DFT results

PtAu₂Sn₈ (C2/m, monoclinic) by DFT (r2SCAN) => principal EFG component Vzz at the Pt site 16.5 ×10²¹ V/m², (Vxx − Vyy)/Vzz at the Pt site 0.04, principal EFG component Vzz at the Au site 12.7 ×10²¹ V/m², (Vxx − Vyy)/Vzz at the Au site 0.45, absolute value of eQV_zz/h at the gold nucleus 167 MHz, maximum gold nuclear quadrupole resonance (NQR) frequency 86.5 MHz
TiF₄ (Pnma, orthorhombic), Nb substitutional on Ti (Nb(Ti)), site 4c at 0.07 0.25 0.14, in the growth that favours it most by r2SCAN+rVV10 with HSE06 band edges (remark: further charges may be stable) => defect formation energy at mid-gap -1.71 eV
interface of In₀.₈₁₂₅Ga₀.₁₈₇₅As₀.₄₃₇₅Sb₀.₅₆₂₅ with AlSb, pseudomorphic on GaSb(110) by HSE06 with spin–orbit coupling => valence band offset ΔEv (positive if lower in AlSb) 0.302 eV, calculated band gap of In₀.₈₁₂₅Ga₀.₁₈₇₅As₀.₄₃₇₅Sb₀.₅₆₂₅ 0.171 eV
La₄Zn₂In (R3̄m, rhombohedral) by DFT (r2SCAN) => principal EFG component Vzz at the Zn site -0.98 ×10²¹ V/m², (Vxx − Vyy)/Vzz at the Zn site 0.00, absolute value of eQV_zz/h at the zinc nucleus 2.88 MHz, maximum zinc nuclear quadrupole resonance (NQR) frequency 0.863 MHz, principal EFG component Vzz at the In site -4.03 ×10²¹ V/m², (Vxx − Vyy)/Vzz at the In site 0.00
Cs₂BaHgSb₂ (Pmc2₁, orthorhombic) by r2SCAN+rVV10 => principal EFG component Vzz at the Hg site 47.3 ×10²¹ V/m², (Vxx − Vyy)/Vzz at the Hg site 0.07
Ba₂P₇Br (P2₁/m, monoclinic) by r2SCAN+rVV10 and r2SCAN => polaron-renormalized electron effective mass 0.99 mₑ
CaFe3Si2 (P63/mmc) by r2SCAN with spin–orbit coupling => μ_orb of Ca (spins ∥ c) 0.000 Bohr magnetons, μ_orb of Si (spins ∥ c) -0.002 Bohr magnetons, Ca orbital magnetic moment (spin quantization axis along a) -0.003 Bohr magnetons, Si orbital magnetic moment (spin quantization axis along a) 0.000 Bohr magnetons
LuCoO2 (R-3m) by r2SCAN+U shifted to the HSE06 gap => α_direct at λ = 589 nm 4.7 per μm
Ti₂O(PO₄)₂ (P1̄, triclinic) by DFT (r2SCAN) => Ti RMS displacement per axis at 0 K 0.041 Å, P RMS displacement per axis at 0 K 0.042 Å, O RMS displacement per axis at 0 K 0.062 Å
MgAu2 (Cmcm) by DFT (r2SCAN) => absolute value of eQV_zz/h at the gold nucleus 137 MHz, maximum gold nuclear quadrupole resonance (NQR) frequency 68.8 MHz
rhombohedral perovskite LaAlO₃, H–vacancy defect pair (Hᵢ–V(O)) by hybrid DFT (HSE06) (remark: shallow levels aren't counted) => max. stable charge state 3 e
Ba2ScO3F (I4mm), La on Ba's site, site 2a at 0 0 0.28, in the growth that favours it most by r2SCAN with HSE06 band edges (remark: further charges may be stable) => defect formation energy at mid-gap -0.67 eV
HgIrCl₆ (C2, monoclinic) by r2SCAN+rVV10 => magnitude of ms(Ir) with SOC 0.06 Bohr magnetons, net μ_spin (SOC) 0.11 μB per formula unit
Mg₄P₆N₁₂Se (I4̄3m, cubic), at 600 K by DFT (r2SCAN) => Γ_4ph as a percentage of Γ_total for heat-carrying phonons 7, coherence contribution to lattice thermal conductivity in percent 4
La₈CoRhAu₂ (P2/m, monoclinic), Au-197 Moessbauer spectrometry by DFT (r2SCAN) => QS(Au) -2.48 mm/s, principal EFG component Vzz at the Au site -23.3 ×10²¹ V/m², (Vxx − Vyy)/Vzz at the Au site 0.09
hollandite-type KCr₄O₈ by DFT (r2SCAN) => spin-wave exchange stiffness D 187 meV Å², exchange stiffness 4.8 pJ/m
FeNi₅ (C2/m, monoclinic) by r2SCAN with spin–orbit coupling => μ₀H_a 0.66 T
HfIrPdZn (I4̄m2, tetragonal), Ir-193 Moessbauer spectrometry by DFT (r2SCAN) => QS(Ir) 0.57 mm/s, principal EFG component Vzz at the Ir site 3.67 ×10²¹ V/m², (Vxx − Vyy)/Vzz at the Ir site 0.00
2H-MoS₂, interstitial Cr atom (Crᵢ), in the growth that favours it most by r2SCAN+rVV10 with HSE06 band edges (remark: further charges may be stable) => formation energy E_f of the defect with charge +2 for a Fermi level at the top of the valence band 0.50 eV, formation energy E_f of the defect with charge +1 for a Fermi level at the top of the valence band 0.71 eV
Y₃NiPt₂In₃ (P6̄2m, hexagonal) by DFT (r2SCAN) => principal EFG component Vzz at the Pt site 36.8 ×10²¹ V/m², (Vxx − Vyy)/Vzz at the Pt site 0.00
Bi₆AuO₁₂ (R3̄, rhombohedral) by DFT (r2SCAN) => principal EFG component Vzz at the Au site 2.11 ×10²¹ V/m², (Vxx − Vyy)/Vzz at the Au site 0.00
orthorhombic Ca₂Sn, Sn vacancy (V(Sn)) by DD-RSH-CAM (remark: further charges may be stable) => (+1/+2) charge transition level above the VBM 0.07 eV, (+1/+2) charge transition level below the CBM 0.26 eV, (0/+1) charge transition level above the VBM 0.29 eV, (0/+1) charge transition level below the CBM 0.03 eV
Mn₄Nb₂O₉ (P3̄c1, trigonal) by DFT (r2SCAN) => antiferromagnetic transition temperature 137 K, mean-field critical temperature 215 K, Weiss constant θ -282 K, magnon energy bandwidth 25 meV, maximum magnon velocity 8.2 km/s, slowest spin-wave velocity vsw 5.0 km/s; vs experiment: Néel temperature 108.4 K (by magnetometry, on a single crystal), Curie-Weiss temperature -250 K (magnetic susceptibility)
Li₂CeSnCl₈ (P1̄, triclinic) by r2SCAN+rVV10 shifted to the HSE06 gap => refractive index at 589 nm 1.24, α_direct at λ = 589 nm 5.0 per μm
Fe₂SnBr₈ (C2/m, monoclinic) by r2SCAN+U+rVV10 shifted to the HSE06 gap => α_direct at λ = 589 nm 11 per μm
Ni₃Sn₄(100)/AsS₂(100) junction by r2SCAN+rVV10 => interface dipole -0.33 eV
La₂Pd₃Ge₅ (Ibam, orthorhombic) by DFT (r2SCAN) => lowest plasmon excitation energy 13.87 eV
Na₂Tc₃O₇ (P1̄, triclinic) by DFT (r2SCAN) => mean-field critical temperature 800 K, Weiss constant θ -705 K, magnon energy bandwidth 282 meV, maximum magnon velocity 59 km/s
Ca₄RhBi (C2/c, monoclinic) by DFT (r2SCAN) => principal EFG component Vzz at the Rh site -10.8 ×10²¹ V/m², (Vxx − Vyy)/Vzz at the Rh site 0.53, principal EFG component Vzz at the Bi site 21.1 ×10²¹ V/m², (Vxx − Vyy)/Vzz at the Bi site 0.08, absolute value of eQV_zz/h at the bismuth nucleus 215 MHz, maximum bismuth nuclear quadrupole resonance (NQR) frequency 35.8 MHz
Cu₂ZnSiS₄(010)/Bi₂Se₃O₁₀(110) by r2SCAN+rVV10 with HSE06 band edges (remark: this method missed its lab check) => conduction band offset ΔEc (positive if lower in Bi₂Se₃O₁₀) 1.23 eV
Rh₂AuSi₄ (R3̄m, rhombohedral), Au-197 Moessbauer spectrometry by DFT (r2SCAN) => QS(Au) -3.10 mm/s, principal EFG component Vzz at the Au site -29.2 ×10²¹ V/m², (Vxx − Vyy)/Vzz at the Au site 0.00
AlTaO₄ (I4₁md, tetragonal), Ta-on-Al antisite (Ta(Al)) by r2SCAN with HSE06 band edges => (-2/-1) charge transition level below the CBM 0.19 eV